First-principles data

N2Se2SCl (Pbca)
functional: HSE06+D3
calculated VBM–CBM gap: 2.07 eV

MnIr4Ga (P-6m2), (0001)-oriented surface
functional: r2SCAN meta-GGA
vacuum work function: 4.79 eV

Ba2CuCoN2 (Cmcm)
functional: r2SCAN meta-GGA
E_f: -0.50 eV atom⁻¹

ZnGa2O2 (P21/c)
functional: r2SCAN meta-GGA
volume: 14.4 A^3/atom

Mn2FeRuO6 (R3)
functional: r²SCAN+U
calculated smallest valence-to-conduction band separation at the same k-point: 0.58 eV

bcc iron, (111)-oriented surface
functional: r2SCAN meta-GGA
specific surface energy: 2.76 J m⁻²
measured: Fe (Im-3m): mean surface energy 2.475 J/m² (extrapolated to 0 K, from the liquid's surface tension)

Ca2BiO4 (Pbam), (111) surface
functional: r2SCAN meta-GGA
specific surface energy: 0.69 J m⁻²

SrGa2Ge2O8 (P21/c), start: r²SCAN
functional: GW (G0W0 from r²SCAN)
calculated VBM–CBM gap: 6.29 eV

Ni9Sn (P-3m1)
functional: r2SCAN meta-GGA
remark: the magnetic order is undecided
magnetization M: 0.00 Bohr magnetons per atom

ZnGa2GeAs4 (I-42m)
functional: r2SCAN meta-GGA
magnetization M: 0.00 Bohr magnetons per atom

Y15Fe4ScTa4O40 (Pm)
functional: r²SCAN+U
volume: 13.0 A^3/atom

Ti2W10Re3Mn (R-3m)
functional: r2SCAN meta-GGA
E_f: -0.09 eV atom⁻¹

CoNiB (Ima2), (011)-oriented surface
functional: r2SCAN meta-GGA
specific surface energy: 2.61 J m⁻²

Ni2InSb3 (P21)
functional: r²SCAN+rVV10
E_f: -0.09 eV atom⁻¹

MgFeInO4 (R3m)
functional: r²SCAN+U
E_f: -2.15 eV atom⁻¹

TlAgBiF6 (Cmmm), (041)-oriented surface
functional: r2SCAN meta-GGA
specific surface energy: 0.29 J m⁻²